DFT results

Within r²SCAN, RuIrNi2Al4 (Pmm2, No. 25) ((001) plane strained biaxially by +2.25%, remaining dimensions unchanged) is found to have a theoretical bandgap energy of 0.00 eV.
CsAgRuCl6 (P312, No. 149) was studied in CAM-B3LYP, where its theoretical bandgap energy equals 1.96 eV.
C20H14N4 (P-1, No. 2) was studied in HSE06+D3, where its theoretical bandgap energy equals 2.73 eV.
Lu2Fe2O3Se2 (I4/mmm, No. 139) was studied in HSE06 (remark: doubtful), where its theoretical bandgap energy equals 0.76 eV.
Sr2ZnPBi (Cmc21, No. 36) was studied in HSE06, where its theoretical bandgap energy equals 0.30 eV.
Within r²SCAN, PtS (platinum monosulfide) (P42/m, No. 84) (ε_biax = -2% in the (100) plane) is found to have a theoretical bandgap energy of 0.31 eV. Experiment gives unstrained PtS (P42/mmc) an optical gap of 0.8 eV (298 K).
Within HSE06+D3, C7H7ClO4 (P-1) (+4.5% biaxial strain in the (010) plane) is found to have a theoretical bandgap energy of 3.95 eV.
Within HSE12s, AlB2-type niobium diboride (ε_biax = +2.4% in the (10-10) plane) is found to have a theoretical bandgap energy of 0.00 eV. As measured, unstrained NbB2 (AlB2 type, P6/mmm) has a band gap of 0 eV (a metal, no gap).
MnFe5In4 (P4/mmm, No. 123) was studied in HSE12, where its theoretical bandgap energy equals 0.00 eV.
Within HSE06, ScTe (P63/mmc) (-1% biaxial strain in the (0001) plane) is found to have a theoretical bandgap energy of 0.00 eV.
GaBP2 (Aem2) was studied in rev-vdW-DF2, where its theoretical bandgap energy equals 0.00 eV.
Hf5TiRh8In2 (P2/m, No. 10) (ε_biax = -1.2% in the (100) plane) was studied in HSE06, where its theoretical bandgap energy equals 0.00 eV.
Within SCAN0, Cu2Bi2O2SSe (P4mm, No. 99) is found to have a theoretical bandgap energy of 2.08 eV. Experimentally, BiCuOS0.5Se0.5 (alloy, P4/nmm) has a band gap of 0.89 eV (infrared diffuse reflectance).
Within HSE06, KLiZnTe2 (I-4m2) is found to have a theoretical bandgap energy of 2.48 eV.
PdCoNiAuIn6 (Pm, No. 6) (ε_biax = +1.5% in the (001) plane) was studied in TM, where its theoretical bandgap energy equals 0.00 eV.
Within GGA-PBEsol, Ba3Tb2O5Cl2 (I4/mmm, No. 139) ((110) plane strained biaxially by +2.4%, remaining dimensions unchanged) is found to have a theoretical bandgap energy of 0.19 eV.